Formula	Space group	Case	experimental value	Theory	Result
PbGe7	Pmm2	neutral Li interstitial, 32-atom cell, Pb-rich	-	PBEsol	ΔEf -0.14 eV
antimonyl bromide	-	2D form	-	PBEsol	maximum phonon frequency at Γ (simulation cell) 526.0 1/cm
ε-indium sulphide(0001) slab	-	8.8 Å film	-	HSE06@PBE	ionization potential 7.47 eV
germanium	Ia-3, #206	-	Ge (Fd-3m): volume = 22.63 Å³/atom (298 K, diffraction)	PW91	cell volume per atom 22.6 Å^3/atom